Computed values

Crystal; Symmetry; Case; Method; Mean atomic volume [Å3/atom]; expt.
GaAlP2; P-4m2; -2.4% biaxial strain in the (100) plane; RPBE+D3; 20; -
tetragonal Al2AsP; P-4m2, No. 115; -0.5% uniaxial strain along [110]; GFN1-xTB (tight binding); 21; -
hexagonal Ca2Sc2CAs2; P-6m2, No. 187; -; PBEsol; 23; -
trigonal Cd3ZnS4; P3m1, No. 156; -; Stillinger-Weber (force field); 23; -
hexagonal HfSSe; P6_3mc, No. 186; -; LDA+SOC; 22; -
monoclinic InGaPBi; Cm, No. 8; -; PBEsol; 28; -
trigonal Ga3B3N5P; P3m1, No. 156; -; r²SCAN+rVV10; 10; -
SbIn2P3; P-6m2; -; PBE; 22; -
cubic HfPtSi; F-43m, No. 216; -; PBEsol; 18; HfPtSi (Pnma): volume 15.91 Å³/atom (diffraction)
tetragonal NbNi9Al2; P4/mmm, No. 123; +1.5% uniaxial strain along [100]; optB88-vdW; 12; -
trigonal HgSiNP; P3m1, No. 156; +1.5% uniaxial strain along [11-20]; rSCAN; 17; -
orthorhombic Cd4S2SeTe; Pmmm, No. 47; -; r2SCAN; 23; -
orthorhombic PtNiSi2; Pmn2_1, No. 31; +0.75% uniaxial strain along [010]; PET-OMAD-S (machine-learned potential); 13; -
monoclinic NaScZn4As4; P2/m, No. 10; -; PBEsol; 19; -
rhombohedral GaIn3As4; R3m, No. 160; -; PBE; 28; -
Ge4SSe3; Pm; +2% uniaxial strain along [100]; rev-vdW-DF2; 23; -